compound, symmetry, case, observed, functional, remark, result
Co4PtNi8, C2/m, -, -, HSE, -, calculated electronic band gap 0.00 eV
NbWMoS6, No. 156, "selenium-for-sulfur substitution (site 1 of 6), on 1 of 24 sublattice sites", -, vdW-DF2, -, density of states within about 0.4 eV of the Fermi energy 0.263 states/eV per atom
Na2LiCoH6, No. 164, "(11-20) facet, film 7.5 angstroms in thickness", -, HISS, -, E_vac − E_VBM 6.69 eV
MnFe3Ni8, No. 22, -, -, BEEF-vdW, -, density of states within about 0.4 eV of the Fermi energy 0.973 states/eV per atom; degree of spin polarisation around E_F -42.81 %; largest local magnetic moment (spin contribution) 3.013 μB
MgCdZnSe3, Cm, "neutral Se vacancy (next to 2 Cd, 1 Mg and 1 Zn), 36-atom cell, from the pure elements", -, SCAN, doubtful: it includes the strain energy of another functional's geometry, energy of formation 3.12 eV
Co3Cu4, No. 44, -, -, GGA-PBEsol, -, E_f 0.13 eV per atom
Nb2Pd, No. 69, "tungsten-for-niobium substitution, on 1 of 18 sublattice sites", -, HSE, -, substitutional energy 0.42 eV
Sr4SnP, P4/mmm, "neutral Sn-on-P antisite, 24-atom cell", -, r²SCAN, -, density of states within about 0.4 eV of the Fermi energy 0.354 states/eV per atom
Al2Si2O7, No. 12, -, -, r²SCAN, doubtful, m_h* (harmonic average over directions) 1.909 m_e
Ni3Cu7, No. 12, "(010) facet, film 3.5 angstroms in thickness", -, r2SCAN+rVV10, -, density of states within about 0.2 eV of the Fermi energy 0.957 states/eV per atom
Y3Sc5N8, No. 6, "neutral yttrium-on-scandium antisite defect (site 3 of 5), 32-atom cell, μ_i = μ_i(pure element)", -, optB88-vdW, doubtful: it includes the strain energy of another functional's geometry, energy of formation 0.49 eV
L21 FeCo2Ga, -, "platinum-for-iron substitution, on 1 of 8 sublattice sites", -, GGA-PBEsol, -, substitutional energy 0.54 eV
Ta6WMo, I4/mmm, "(100) surface, 11.4 Å film", -, HISS, -, work function φ 5.01 eV
ordered Si0.5Ge0.5, No. 8, "(010) facet, 3.9 Å slab, dangling bonds saturated with H", -, GGA-PBEsol, -, calculated E_g^dir 1.954 eV
Zr4CoNiPt2, No. 6, -, -, HSE03, -, calculated electronic band gap 0.00 eV
PbZrO3, Imma, "Au substituting for Pb, 1 in 8", -, BEEF-vdW, "doubtful: the moment doesn't fit the electron count, so bands are partly filled on this k-mesh", total magnetic moment per cell 0.787 μB; largest local magnetic moment (spin contribution) 0.209 μB
V2Pt9Au, No. 123, -, -, PBEsol+DMFT, -, largest screened d-shell local moment in the paramagnetic phase 0.792 μB; largest instantaneous d-shell moment m_inst 1.994 μB
RbHgTlCl6, P312, "neutral Li interstitial, 27-atom cell, from the pure elements", -, GGA-PBEsol, -, energy of formation -2.21 eV
Zn3STe2, No. 21, "silver-for-zinc substitution (next to 4 Te), on 1 of 12 sublattice sites", -, HSE, -, calculated width of the largest electronic gap close to E_F 0.611 eV; calculated energy gap between occupied and unoccupied states 0.000 eV
LaAg, No. 62, -, LaAg (Pm-3m): volume 26.58 Å³/atom (diffraction), GGA-PBEsol, -, mean atomic volume 27.2 A^3/atom
La12Y3Sc, No. 123, "neutral lanthanum interstitial, 32-atom cell, μ_i = μ_i(pure element)", -, GGA-PBEsol, -, energy of formation 1.63 eV
SrMg2PtSi, No. 107, -, -, HSE, doubtful: it includes the strain energy of another functional's geometry, E_f -0.64 eV per atom
Ca2ScO3, Immm, "(001) surface, 14.8 Å film", -, MS0, -, density of states within about 0.2 eV of the Fermi energy 0.268 states/eV per atom
Mn3Ge, No. 221, "platinum-for-germanium substitution, on 1 of 8 sublattice sites", -, GGA-PBEsol, -, "a-axis length 3.590 Å; ⟨d_NN⟩ (dopant site, 12-fold coordination) 2.541 Å; ΔV_atom/V_atom -0.190 %"
RuNi3Si8, No. 69, -, -, optB88-vdW, -, density of states within about 0.4 eV of the Fermi energy 0.229 states/eV per atom
NbCr2Pd9, No. 123, "neutral palladium-on-niobium antisite defect, 48-atom cell, μ_i = μ_i(pure element)", -, SevenNet-0 (machine-learned potential), -, energy of formation 1.31 eV
Ca5As4P4, No. 12, "(010) facet, film 12.1 angstroms in thickness", -, r²SCAN, -, E_vac − E_VBM 3.80 eV
Ag4CuS2, No. 166, "(0001) facet, film 14.2 angstroms in thickness", -, GGA-PBEsol, -, work function φ 4.59 eV
yttrium monosulfide, -, "(001) surface slab, ≈11 Å thick, Y → Mn substitution at the outermost Y sites", -, GGA-PBEsol, -, work function φ 4.32 eV
bcc molybdenum, -, "substitutional palladium, on 1 of 32 sublattice sites", -, HSE, doubtful: it includes the strain energy of another functional's geometry, substitutional energy 1.03 eV
MnPd14Cu, No. 123, "platinum-for-palladium substitution (site 4 of 5), on 1 of 28 sublattice sites", -, GGA-PBEsol, -, density of states within about 0.4 eV of the Fermi energy 1.362 states/eV per atom; degree of spin polarisation around E_F 6.16 %; total magnetic moment per cell 10.69 μB; largest local magnetic moment (spin contribution) 3.882 μB
Ti2V8GeSi5, No. 1, "neutral vacant titanium site, 32-atom cell, μ_i = μ_i(pure element)", -, GGA-PBEsol, doubtful: it relaxed to a cell whose proportions differ from the given one's by over 8%, energy of formation 1.78 eV